First-principles data

According to G0W0@r2SCAN, CaLiH3 [R-3c] has a minimum direct gap from r²SCAN-based G₀W₀ of 4.63 eV and an offset of the smallest direct gap above the band gap in G0W0 starting from r2SCAN of 0.05 eV.

Experimentally, Ti2Y2O5S2 (I4/mmm) has a band gap of 1.9 eV (Ruddlesden-Popper type layered perovskite, tetragonal, powder, UV-vis diffuse reflectance spectroscopy). At the G0W0@r2SCAN level, Ti2Y2O5S2 [I4/mmm] shows a minimum direct gap from r²SCAN-based G₀W₀ of 2.59 eV and an offset of the smallest direct gap above the band gap in G0W0 starting from r2SCAN of 0.00 eV.

At the G0W0@r2SCAN level, InLiO2 [I4_1/amd] (start: r²SCAN) shows a minimum direct gap from r²SCAN-based G₀W₀ of 4.58 eV and an offset of the smallest direct gap above the band gap in G0W0 starting from r2SCAN of 0.66 eV.

At the G0W0@r2SCAN level, BeKSb [P6_3/mmc] (start: r²SCAN) shows a minimum direct gap from r²SCAN-based G₀W₀ of 2.11 eV and an offset of the smallest direct gap above the band gap in G0W0 starting from r2SCAN of 0.29 eV.

According to G0W0@r2SCAN, PdLaSbO6 [P312] (start: r²SCAN) has a minimum direct gap from r²SCAN-based G₀W₀ of 3.80 eV and an offset of the smallest direct gap above the band gap in G0W0 starting from r2SCAN of 0.03 eV.

Measurements on SnBaLi2S4 (I-42m) find a band gap of 3.07 eV (powder). At the G0W0@r2SCAN level, SnBaLi2S4 [I-42m] (start: r²SCAN) shows a minimum direct gap from r²SCAN-based G₀W₀ of 4.33 eV and an offset of the smallest direct gap above the band gap in G0W0 starting from r2SCAN of 0.00 eV.

At the G0W0@r2SCAN level, AlLiSiS4 [I-4] shows a minimum direct gap from r²SCAN-based G₀W₀ of 5.47 eV and an offset of the smallest direct gap above the band gap in G0W0 starting from r2SCAN of 0.15 eV.

According to G0W0@r2SCAN, Li7AsSe2 [I4/mmm] (start: r²SCAN) has a minimum direct gap from r²SCAN-based G₀W₀ of 3.49 eV and an offset of the smallest direct gap above the band gap in G0W0 starting from r2SCAN of 0.77 eV.

According to G0W0@r2SCAN, RaP2F12 [P-1] (start: r²SCAN) has a minimum direct gap from r²SCAN-based G₀W₀ of 13.11 eV and an offset of the smallest direct gap above the band gap in G0W0 starting from r2SCAN of 0.00 eV.

At the G0W0@r2SCAN level, LaNaS2 [P6_3/mmc] shows a minimum direct gap from r²SCAN-based G₀W₀ of 3.92 eV and an offset of the smallest direct gap above the band gap in G0W0 starting from r2SCAN of 0.28 eV.

According to G0W0@r2SCAN, MgKH3 [Pm-3m] has a minimum direct gap from r²SCAN-based G₀W₀ of 7.40 eV and an offset of the smallest direct gap above the band gap in G0W0 starting from r2SCAN of 2.17 eV.

According to G0W0@r2SCAN, monoclinic fergusonite NbLuO4 has a minimum direct gap from r²SCAN-based G₀W₀ of 5.81 eV and an offset of the smallest direct gap above the band gap in G0W0 starting from r2SCAN of 0.09 eV.